Computed values

formula & symmetry & theory & result & observed \\
\hline
MoBr2F & Cmcm & r2SCAN+U+rVV10 & net magnetization 0.00 μB per atom & - \\
Hg2PdPtTe4 & P-3m1 & r2SCAN meta-GGA & average volume per atom 29.0 Å³ per atom & - \\
PbCr2Se4 & P2/m & r2SCAN meta-GGA & average volume per atom 24.2 Å³ per atom & - \\
Zn2BPS6 & C2 & HSEsol & calculated lowest direct bandgap 3.55 eV; ρ 3.17 g cm⁻³ & - \\
Cr2VO6 & Pna2_1 & r2SCAN+U & largest atomic magnetic moment 2.14 μB; magnetisation μ_0M 0.67 T; lowest energy among non-FM spin configurations, referenced to FM 24.3 meV per magnetic atom & - \\
Mg3TeO6 & R3 & HSE06 hybrid DFT & calculated band gap E_g 5.09 eV & - \\
Li2MgGeO4 & Pc & HSE06 hybrid DFT & calculated lowest direct bandgap 5.90 eV & Li2MgGeO4 (orthorhombic Pmn2_1, Pmn21): band gap 5.47 eV (powder, 300 K, diffuse reflectance spectroscopy) \\
WIr3 & Pm-3m & r2SCAN meta-GGA & formation energy per atom -0.29 eV per atom & - \\